Calculations on Y$_2$ZnAl (space group Amm2, No. 38) with SCAN (remark: doubtful: it includes the strain energy of another functional's geometry) yield an E$_f$ of -0.44 eV/atom. Calculations on Sc6BiSbPS3 (space group C2) with PBEsol yield an E$_f$ of -1.50 eV/atom. Calculations on Ga4Al2N4SbP (space group Cm) with PET-OMat-S (machine-learned potential) yield an E$_f$ of -0.33 eV/atom. Calculations on NbW$_2$Si$_6$ (space group C222, No. 21) with PET-MAD-S 1.6 (machine-learned potential) yield an E$_f$ of -0.33 eV/atom. With PBEsol, we obtain for RbGaC$_2$O$_6$ (space group R$\bar{3}$, No. 148) an E$_f$ of -1.71 eV/atom. Calculations on TiAl (space group P2$_1$/m, No. 11) with SevenNet-0 (machine-learned potential) yield an E$_f$ of -0.42 eV/atom. When TiAl (P4/mmm) is measured, the formation enthalpy is -70.2 kJ/mol. With PET-MAD-S 1.6 (machine-learned potential), we obtain for ZnHgTeSe (space group Cm) an E$_f$ of -0.46 eV/atom. With r2SCAN+rVV10, we obtain for Zr$_3$CoZn$_2$ (space group P4/mmm, No. 123) (remark: not the ground state; doubtful) an E$_f$ of -0.25 eV/atom. With PET-MAD-S 1.6 (machine-learned potential), we obtain for SnSbSe (space group Pmn21) an E$_f$ of -0.07 eV/atom. With PBEsol, we obtain for HgZnSn$_2$P$_4$ (space group I$\bar{4}$, No. 82) an E$_f$ of -0.09 eV/atom. Calculations on Mg3Hf4Zr2 (space group P-1) with PBEsol yield an E$_f$ of 0.05 eV/atom. With rMS-RPBEl, we obtain for LaInC (space group P4/nmm, No. 129) an E$_f$ of 0.32 eV/atom. With LDA, we obtain for SrCa$_2$LaRu (space group P4/mmm, No. 123) an E$_f$ of -0.02 eV/atom. With N12, we obtain for CaZrSi2O7 (space group C2) (remark: doubtful: it includes the strain energy of another functional's geometry) an E$_f$ of -3.13 eV/atom. With PBEsol, we obtain for Cd$_2$TaAlB$_8$ (space group P6/mmm, No. 191) an E$_f$ of 0.02 eV/atom. Calculations on SiGe7 (space group R3) with PBEsol yield an E$_f$ of 0.12 eV/atom. With r²SCAN, we obtain for MoCo$_6$Ga (space group P4/mmm, No. 123) (remark: doubtful: the reference from which the result counts may be unsound) an E$_f$ of 0.14 eV/atom. With WC, we obtain for V$_2$MoRu (space group P4/mmm, No. 123) (remark: doubtful: it includes the strain energy of another functional's geometry) an E$_f$ of -0.25 eV/atom. With HSE06, we obtain for Ag$_2$CdSnS$_2$Se$_2$ (space group C2, No. 5) an E$_f$ of -0.44 eV/atom. Calculations on CaSr$_3$Zn$_2$ (space group P4mm, No. 99) with LDA yield an E$_f$ of -0.13 eV/atom. With PET-OMat-S (machine-learned potential), we obtain for MgTl$_2$Cl$_4$ (space group C2/m, No. 12) an E$_f$ of -1.53 eV/atom. Calculations on InGa$_4$P$_4$Sb (space group R3m, No. 160) with LDA (remark: doubtful: it includes the strain energy of another functional's geometry) yield an E$_f$ of -0.25 eV/atom. With PET-OMAD-S (machine-learned potential), we obtain for Nb5Ti (space group C2/m) an E$_f$ of 0.02 eV/atom. With PBEsol, we obtain for GaAl6As5Bi2 (space group R3m) an E$_f$ of -0.21 eV/atom. With HSE06, we obtain for Pd$_3$S$_2$ (space group R32, No. 155) an E$_f$ of -0.31 eV/atom. With HSE06, we obtain for Al$_2$W$_5$ (space group R$\bar{3}$m, No. 166) an E$_f$ of 0.11 eV/atom. With HSE06, we obtain for Ga$_3$AlP$_2$As$_2$ (space group R3m, No. 160) (remark: doubtful: it includes the strain energy of another functional's geometry) an E$_f$ of -0.52 eV/atom. Calculations on HInSe$_2$ (space group R3m, No. 160) with HSE06 yield an E$_f$ of -0.35 eV/atom. Calculations on CsLi$_2$Cl$_2$I (space group P2$_1$/m, No. 11) with r2SCAN+SOC yield an E$_f$ of -1.95 eV/atom. Calculations on Gd$_3$NiAg$_2$ (space group P4/mmm, No. 123) with r²SCAN yield an E$_f$ of -0.24 eV/atom. Calculations on AgAlS$_2$ (space group P4$_2$/m, No. 84) with PBEsol+D3(BJ) (remark: doubtful: it relaxed to a cell whose proportions differ from the given one's by over 8%) yield an E$_f$ of -0.65 eV/atom. With r²SCAN, we obtain for YCr$_2$Ga$_2$C (space group P4/mmm, No. 123) an E$_f$ of -0.40 eV/atom.